{"compound": "CoC4N2H4Cl2", "space_group": "Cmmm", "system": "sheet, 3 layers", "method": "HISS", "largest atomic spin magnetic moment [μ_B]": 2.691}
{"compound": "SrH4N2", "space_group": "Fddd", "system": "Rb substituting for Sr, 1 in 4", "method": "rVV10", "largest atomic spin magnetic moment [μ_B]": 0.106}
{"compound": "double perovskite WCoSr2O6 (1 0 0) surface", "space_group": "I4/m, #87", "system": "film thickness 8.3 Å", "method": "HISS", "remark": "not the ground state", "largest atomic spin magnetic moment [μ_B]": 2.669}
{"compound": "Mn2LaBaS5", "space_group": "P4/mmm, #123", "method": "HSEsol", "remark": "not the ground state", "largest atomic spin magnetic moment [μ_B]": 4.192}
{"compound": "Al6PAs5", "space_group": "P-4m2, #115", "system": "Vac_As (q = 0) (site 1 of 3), supercell of 48 atoms", "method": "DFT-PBEsol", "largest atomic spin magnetic moment [μ_B]": 0.080}
{"compound": "CrGe2F6", "space_group": "P-1, #2", "system": "two-dimensional crystal, 1L", "method": "rVV10", "largest atomic spin magnetic moment [μ_B]": 3.264}
{"compound": "ZnVSrF6", "space_group": "P312, #149", "method": "SOGGA", "largest atomic spin magnetic moment [μ_B]": 2.658}
{"compound": "Li2MgRuO4", "space_group": "P2/m", "method": "DFT-r2SCAN", "largest atomic spin magnetic moment [μ_B]": 1.262}
{"compound": "BiNbO4", "space_group": "C2/c", "system": "Mo substituting for Nb, 1 in 4", "method": "DFT-r2SCAN", "remark": "doubtful: differences from other cells or methods may come from unequal k-meshes, smearings or other settings", "largest atomic spin magnetic moment [μ_B]": 0.544}
{"compound": "K2NiF4-type Ca2SiO4", "system": "Ru_Si, 1 out of 5", "method": "DFT-r2SCAN", "remark": "doubtful", "largest atomic spin magnetic moment [μ_B]": 1.173}
{"compound": "AlCr4GeC2 (11-20) surface", "space_group": "P-6m2, #187", "system": "film thickness 5.7 Å", "method": "DFT-r2SCAN", "remark": "doubtful", "largest atomic spin magnetic moment [μ_B]": 2.510}
{"compound": "FeZnYO6", "space_group": "P312, #149", "method": "DFT-r2SCAN", "largest atomic spin magnetic moment [μ_B]": 2.454}
{"compound": "CrRb2F5", "space_group": "P4/mmm, #123", "method": "BEEF-vdW", "largest atomic spin magnetic moment [μ_B]": 2.779}
{"compound": "MnCaOS (1 0 0) surface", "space_group": "Cmc21, #36", "system": "film thickness 7.5 Å", "method": "r²SCAN+rVV10", "remark": "not the ground state", "largest atomic spin magnetic moment [μ_B]": 4.126}
{"compound": "Cr5Ta3N4", "space_group": "P4mm, #99", "method": "DFT-HSE06", "remark": "doubtful", "largest atomic spin magnetic moment [μ_B]": 2.929}
{"compound": "UGeTe (1 0 0) surface", "space_group": "I4/mmm, #139", "system": "film thickness 4.1 Å", "method": "HISS", "largest atomic spin magnetic moment [μ_B]": 2.503}
{"compound": "MnMo6Te6", "space_group": "C2/m, #12", "method": "HSE12", "remark": "not the ground state", "largest atomic spin magnetic moment [μ_B]": 4.608}
{"compound": "GaAlCl4", "space_group": "P21/c", "system": "O substituting for Cl (site 2 of 4), 1 in 16", "method": "DFT-HSE06", "remark": "doubtful: the result may have an error that comes from the set-up or the analysis", "largest atomic spin magnetic moment [μ_B]": 0.210}
{"compound": "CuAgAsO4", "space_group": "I-4, #82", "method": "r²SCAN+rVV10", "largest atomic spin magnetic moment [μ_B]": 0.655}
{"compound": "AlCoLa2O6 (11-20) surface", "space_group": "R-3, #148", "system": "film thickness 5.4 Å", "method": "BLYP", "largest atomic spin magnetic moment [μ_B]": 1.590}
{"compound": "Sc2MnTeO8", "space_group": "Cmmm", "method": "DFT (LDA)", "largest atomic spin magnetic moment [μ_B]": 2.675}
{"compound": "VSn3S6Se2", "space_group": "Cm", "method": "CAM-B3LYP", "largest atomic spin magnetic moment [μ_B]": 1.145}
{"compound": "Mn2GeI6", "space_group": "P-31m, #162", "system": "two-dimensional crystal, 2-layer", "method": "r²SCAN+rVV10", "remark": "not the ground state", "largest atomic spin magnetic moment [μ_B]": 4.632}
{"compound": "IrBa3O6", "space_group": "C2/m, #12", "method": "sX-LDA", "largest atomic spin magnetic moment [μ_B]": 1.855}
{"compound": "NiCsF3", "space_group": "R3m, #160", "method": "mBEEF", "largest atomic spin magnetic moment [μ_B]": 1.737, "measured": "NiCsF3 (P63/mmc): ordered moment = 2.26 μB (for Ni, neutron diffraction)"}
{"compound": "Zn2HgMgTe4", "space_group": "I-4, #82", "system": "Ga_Hg, 1 out of 4", "method": "M05-2X", "largest atomic spin magnetic moment [μ_B]": 0.241}
{"compound": "CuSrNaF6", "space_group": "P312, #149", "method": "DFT-PBEsol", "largest atomic spin magnetic moment [μ_B]": 1.133}
{"compound": "LiMnF4", "space_group": "P21/c", "system": "(010) surface, 9.3 Å film", "method": "r²SCAN+rVV10", "largest atomic spin magnetic moment [μ_B]": 3.430}
{"compound": "MnBaF4 (0 1 0) surface", "space_group": "Cmc21, #36", "system": "film thickness 15.1 Å", "method": "LDA+U", "remark": "not the ground state", "largest atomic spin magnetic moment [μ_B]": 4.651}
{"compound": "La3Mn2Sb3O14", "space_group": "R-3m", "method": "DFT-r2SCAN", "largest atomic spin magnetic moment [μ_B]": 4.396}
{"compound": "ScGe2TaO8", "space_group": "I-4m2, #119", "system": "Vac_Ge (q = 0) (site 1 of 2), supercell of 24 atoms", "method": "DFT-PBEsol", "remark": "doubtful: differences from other cells or methods may come from unequal k-meshes, smearings or other settings", "largest atomic spin magnetic moment [μ_B]": 0.751}
{"compound": "NiPd4Fe4 (1 0 0) surface", "space_group": "I4/mmm, #139", "system": "film thickness 8.0 Å", "method": "HSEsol", "largest atomic spin magnetic moment [μ_B]": 3.466}